Crystal; Space group; System; Functional; Remark; Result; measured
MgPb₃S₂Se₂; Pmm2; -; PET-OMAD-S (machine-learned potential); -; lowest optical phonon at the zone centre (negative if imaginary) 28.28 cm⁻¹; -
SrAl₂C₂; P-3m1; biaxial ε_∥ = +1%, (0001) plane; DFT-LDA; -; calculated smallest direct gap 1.354 eV; -
copper aluminum telluride; Pm; under an applied pressure of 1.5 GPa; r2SCAN+D3(BJ)-ATM+SOC; -; volume 25 Å³ per atom; -
lanthanum chromium oxide; R-3c; -; hybrid DFT (HSE06); not the ground state; volume 12 Å³ per atom; volume 11.79 Å³/atom (diffraction)